Calculated properties

* TlPuGeS3 in P2_1/m: r2SCAN+rVV10 volume 26 Å3/atom
* CoGaF5 (cobalt gallium fluoride) in C2/c: r2SCAN+U band-gap shift per unit pressure 23.9 meV/GPa, computed band gap volume deformation potential -1.95 eV, computed dE_g^dir/d ln V -1.92 eV, logarithmic volume derivative of the magnetic moment 0.01, bulk modulus −V(∂P/∂V) 81.7 GPa
* RuPd3In4 in P4/mmm: r²SCAN shortest Ru–In distance 2.77 Å, shortest Pd–In distance 2.82 Å
* VHTe2 in R3m: r2SCAN+rVV10 n(V 3d) per atom summed over filled states 4.0, normalized first moment of the occupied V 3d projected density of states about the VBM -1.86 eV, n(H 1s) per atom summed over filled states 1.1, normalized first moment of the occupied H 1s projected density of states about the VBM -5.38 eV, n(Te 5s) per atom summed over filled states 1.9, normalized first moment of the occupied Te 5s projected density of states about the VBM -10.99 eV
* La-Co-Bi compound La4CoBi in C2/c: r²SCAN Fermi-level DOS projected onto La 5d orbitals (per eV per La atom) 0.73, Fermi-level DOS projected onto La 4f orbitals (per eV per La atom) 0.084, Fermi-level DOS projected onto Co 3d orbitals (per eV per Co atom) 0.31, Fermi-level DOS projected onto Bi 6s orbitals (per eV per Bi atom) 0.023, Fermi-level DOS projected onto Bi 6p orbitals (per eV per Bi atom) 0.13
* Cu6MgS6 (copper magnesium sulfide) in R-3m: HSE computed electronic band gap 0.0 eV
* AgZrF6 (silver zirconium fluoride) in P-1: r²SCAN maximum sphere-projected spin moment 0.63 Bohr magnetons
* Mn-Fe-Ni compound MnFeNi4 in C2/m: r²SCAN (remark: metallic, and in good metals electrons carry most of the heat) bulk-to-shear modulus ratio 2.36, vl 5.82 km s⁻¹, transverse wave speed cT 3.03 km s⁻¹, Debye sound velocity vD 3.39 km s⁻¹, ΘD 450 K, glass limit of κ_lat 1.3 W/m-K
* K3SiSe3 in C2/m: r2SCAN+rVV10 hole effective mass at 7° from the c* axis 0.90 m_0, hole effective mass along the b axis 1.9 m_0, hole effective mass at 7° from the a axis 4.1 m_0
* ordered K1.5Li0.5PbO3 in C2/m: r²SCAN me* (4° from [100]) 0.38 m_0, electron effective mass me* along the b direction 0.40 m_0, electron effective mass me* at 4° from the (001) normal 0.53 m_0
* Y-Au-Bi compound YAuBi2 in P4/nmm: r2SCAN+rVV10 450 nm reflectance 64 %, 550 nm reflectance 68 %, 633 nm reflectance 66 %, 650 nm reflectance 65 %
* Cu12Zn3Si (copper zinc silicide) in P4/mmm: r²SCAN ρλ along the worst axis 9.55 ×10⁻¹⁶ Ω m²
* Au-Ga-Bi compound Au2GaBi2 in C2/m: r²SCAN DOS at EF with SOC 0.41 per eV per atom
* CaTiN2 (calcium titanium nitride) in Pna2_1: r²SCAN volume 15 Å3/atom; vs expt.: CaTiN2 (Pmmn): volume = 13.41 Å³/atom (293 K, diffraction)
* Y-Rh-Au compound YRhAu2 in I4/mmm: r²SCAN reflection dip wavelength λ_dip 440 nm, reflectivity at the dip 42 %
* NpSe2S in P2_1/m: HSE computed minimum direct band gap 1.33 eV